Simulation summary

PBEsol predicts that MgZnAl2 (space group Cmcm, orthorhombic) has a formation energy from the elements of 0.0 eV/atom.
r²SCAN+rVV10 gives Tl2SnCl4F2 (space group C2/m) a formation energy from the elements of -1.7 eV/atom.
r²SCAN+rVV10 predicts that EuCl9 (space group P1, triclinic) has a formation energy from the elements of -1.0 eV/atom.
r²SCAN predicts that RbNaMg2F6 (space group Cmc21) has a formation energy from the elements of -3.5 eV/atom.
vdW-DF3-opt2 gives Hg2AuNbF6 (space group Cm, monoclinic) (non-spin-polarized) a formation energy from the elements of -2.1 eV/atom.
r²SCAN predicts that fluorite-type holmium dihydride has a formation energy from the elements of -0.8 eV/atom. When it is measured, the formation enthalpy is -51.7 kcal/mol (298 K).
r²SCAN+rVV10 predicts that Ba2Sr4N3H3 (space group Cm, monoclinic) has a formation energy from the elements of -0.8 eV/atom.
r²SCAN predicts that BaPtSe2 (space group P4/mbm, tetragonal) has a formation energy from the elements of -1.4 eV/atom.
r²SCAN predicts that Cu3Si5P8 (space group C2, monoclinic) has a formation energy from the elements of -0.3 eV/atom.
vdW-DF-cx predicts that Li2GeTeO6 (space group R3, rhombohedral) has a formation energy from the elements of -1.7 eV/atom.
r²SCAN+rVV10 predicts that InSnCl3 (space group Cmc21, orthorhombic) has a formation energy from the elements of -1.1 eV/atom.
optB86b-vdW gives MgGa2As2S4 (space group R-3m, rhombohedral) a formation energy from the elements of -0.7 eV/atom.
PBE gives Nb6PtAg (space group Pm-3, cubic) a formation energy from the elements of -0.1 eV/atom.
r²SCAN+rVV10 gives HfS2 (hafnium disulphide) (space group Pnma, orthorhombic) a formation energy from the elements of -1.6 eV/atom.
r²SCAN predicts that Ba5Nb8O18 (space group P4/mmm) has a formation energy from the elements of -2.9 eV/atom.
PBE gives TaMoRu4B4 (space group P1) a formation energy from the elements of -0.4 eV/atom.
r²SCAN gives TiSi2 (titanium disilicide) (space group I4/mmm, tetragonal) a formation energy from the elements of -0.3 eV/atom. Experimentally, TiSi2 (Fddd) has a formation enthalpy of -170 kJ/mol (give or take 0.029, by high-temperature calorimetry).
r²SCAN predicts that BaSmCo2O5 (space group Pmmm, orthorhombic) has a formation energy from the elements of -2.3 eV/atom.
r²SCAN gives ReSbO6 (space group R-3, rhombohedral) a formation energy from the elements of -1.5 eV/atom.
PBEsol gives ScPd2Be2 (space group I4/mmm, tetragonal) a formation energy from the elements of -0.5 eV/atom.
r²SCAN predicts that Pd2PtH2 (space group I4/mmm, tetragonal) has a formation energy from the elements of 0.0 eV/atom.
r²SCAN+rVV10 predicts that Cd3O2Cl2 (space group P21/c, monoclinic) has a formation energy from the elements of -1.4 eV/atom.
r²SCAN+rVV10 gives NbGeSb (space group P4/nmm, tetragonal) a formation energy from the elements of -0.4 eV/atom.
r²SCAN+rVV10 gives CuInSiTe4 (space group I-4, tetragonal) a formation energy from the elements of -0.2 eV/atom.